Ga2NP [P-4m2] by PBEsol+D4 → mean atomic volume 15.0 Å³ per atom
Ta2BaF6 [P-31m, #162] by r²SCAN → mean atomic volume 14.9 Å³ per atom
AuSc2Mg [P4/mmm, #123] by LDA → mean atomic volume 19.6 Å³ per atom
PdTi2 [Fmmm, #69] by PBEsol → mean atomic volume 15.5 Å³ per atom [measured: PdTi2 (I4/mmm): volume = 16.00 Å³/atom (diffraction)]